Simulation summary

compound; symmetry; theory; result; lab value
olivine dimagnesium silicate; -; r2SCAN; "rigidity modulus μ of the isotropic aggregate 83.8 GPa; orientation-averaged Young's modulus 208 GPa; isotropic Poisson's ratio 0.238; c11 206 GPa; c12 73.4 GPa; c13 69.0 GPa"; shear modulus = 80.5 GPa (forsterite, 298 K, Voigt-Reuss-Hill average), Young's modulus = 201 GPa (orthorhombic, 293 K, polycrystal average from single-crystal data), Poisson's ratio = 0.238 (300 K, isotropic average from elastic moduli)
inverse spinel magnesium thioindate; No. 74; HSE06; "rigidity modulus μ of the isotropic aggregate 29.6 GPa; orientation-averaged Young's modulus 78.5 GPa; isotropic Poisson's ratio 0.326"; -
delta′-LiAl3; -; B3LYP; "rigidity modulus μ of the isotropic aggregate 35.4 GPa; orientation-averaged Young's modulus 88.3 GPa; isotropic Poisson's ratio 0.246; c11 139 GPa; c12 17.6 GPa; c13 17.6 GPa"; -
manganese(II) aluminate spinel; No. 227; optB86b-vdW; "rigidity modulus μ of the isotropic aggregate 75.4 GPa; orientation-averaged Young's modulus 199 GPa; isotropic Poisson's ratio 0.323; c11 262 GPa; c12 150 GPa; c13 150 GPa"; shear modulus = 88.7 GPa (single crystal, Brillouin scattering), C11 = 271.3 GPa (single crystal, Brillouin scattering), C12 = 164.8 GPa (single crystal, Brillouin scattering)
tetragonal terbium(III) phosphate; -; r²SCAN0; "rigidity modulus μ of the isotropic aggregate 67.1 GPa; orientation-averaged Young's modulus 177 GPa; isotropic Poisson's ratio 0.317; c11 301 GPa; c12 31.8 GPa; c13 105 GPa"; -
FeAl2O4; Fd-3m; LDA; "rigidity modulus μ of the isotropic aggregate 84.3 GPa; orientation-averaged Young's modulus 223 GPa; isotropic Poisson's ratio 0.325; c11 296 GPa; c12 172 GPa; c13 172 GPa"; shear modulus = 83.95 GPa (spinel, 298 K, Hill average from single-crystal constants, ultrasonic pulse), Poisson's ratio = 0.324 (spinel, 298 K, Hill average from single-crystal constants, ultrasonic pulse), C11 = 266 GPa (single crystal, MHz ultrasonics), C12 = 182.5 GPa (single crystal, MHz ultrasonics)
bütschliite K2Ca(CO3)2; -; vdW-DF2; "rigidity modulus μ of the isotropic aggregate 23.2 GPa; orientation-averaged Young's modulus 60.4 GPa; isotropic Poisson's ratio 0.302; c11 122 GPa; c12 39.8 GPa; c13 30.1 GPa"; -
CaPtO3; No. 63; revTPSS; "rigidity modulus μ of the isotropic aggregate 74.7 GPa; orientation-averaged Young's modulus 194 GPa; isotropic Poisson's ratio 0.298; c11 346 GPa; c12 97.4 GPa; c13 67.5 GPa"; -